Formula & Symmetry & Case & experiment & Functional & Computed band gap E$_g$ [eV] \\
\hline
MgTa2O6 & P42/mnm & (001) surface, 9.2 Å film & bulk MgTa2O6 (P42/mnm): band gap = 4.28 eV (absorption edge in optical transmission) & GGA-PBE & 2.65 \\
NaLiTaNbO$_6$ & R3, rhombohedral & - & - & HSE06@PBE & 5.10 \\
B1 lead sulfide(001) surface & - & 12.1 Å slab & bulk PbS (NaCl type, Fm-3m): band gap = 0.42 eV & GGA-PBE & 1.37 \\
Na$_2$BaSnO$_4$ & P-1, triclinic & - & - & GGA-PBEsol & 1.59 \\
In$_5$GaSe$_6$ & Cm, monoclinic & nanosheet, 2-layer & - & PBE+D3 & 1.12 \\
InGaN2 & P3m1 & (11-20) surface, 10.1 Å film & In0.5Ga0.5N (alloy, wurtzite, P63mc): band gap = 1.75 eV (film, 295 K, optical absorption) & HSE06@PBE & 1.66 \\
RbAlO$_2$ (rubidium aluminate) & Pna2$_1$, orthorhombic & - & - & GGA-PBEsol & 3.43 \\
WSSe & P-3m1, trigonal & nanosheet, 1 monolayer & WSSe (P3m1): optical gap = 1.9 eV (film, 1 layer, 0 K, photoluminescence) & HSE06@PBE & 2.37 \\
Na$_6$ZnSn$_2$(010) surface & C2/m, monoclinic & 8.1 Å slab & - & GGA-PBE & 0.00 \\
TiWC$_2$ & R-3m, rhombohedral & - & - & GGA-PBEsol & 0.00 \\
Mo$_4$Te$_5$Se$_3$ & - & nanosheet & - & GGA-PBE & 1.19 \\
NaTl & Fd-3m & (001) surface, 11.2 Å film & - & PBE+D3(BJ) & 0.00 \\
CrB-type CaSi & Cmcm & - & - & r2SCAN+D3(BJ) & 0.00 \\
SnGeSi$_{14}$ & Cm, monoclinic & - & - & r2SCAN meta-GGA & 0.47 \\
Ga$_3$AlAs$_4$ & Cm, monoclinic & - & Ga0.75Al0.25As (alloy, F-43m): band gap = 1.81 eV (film, 300 K, direct, reflectivity) & PBE+D3(BJ) & 0.36 \\
zinc-blende ZnS & F-43m & (110) surface, 5.7 Å film & bulk ZnS (sphalerite, F-43m): band gap = 3.6 eV & HSE06 hybrid DFT & 3.39 \\
SnSSe & P3m1 & - & SnSSe (alloy, P-3m1): band gap = 1.59 eV (nanostructure, diffuse reflectance) & revPBE+D3(BJ) & 0.50 \\
ZnI$_2$ (zinc iodide) & P-3m1, trigonal & - & ZnI2 (I41/acd): band gap = 4.75 eV & HSE06@PBE & 2.70 \\
InGaSeTe & R3m, rhombohedral & - & - & HSE06@PBE & 0.00 \\
TiPt$_3$Si$_3$Ge & Pm, monoclinic & - & - & GGA-PBEsol & 0.00 \\
In$_8$P$_3$As$_2$Sb$_3$ & Pm, monoclinic & - & - & vdW-DF-C09 & 0.00 \\
GaAl4P3As2 & Imm2 & (100) surface, 7.9 Å film & - & HSE06@PBE & 2.04 \\
Al$_3$InSb$_4$ & P-43m, cubic & - & - & GGA-PBE & 0.79 \\
Hf$_3$Ti$_3$Mo$_2$N$_4$ & C2, monoclinic & - & - & rSCAN & 0.00 \\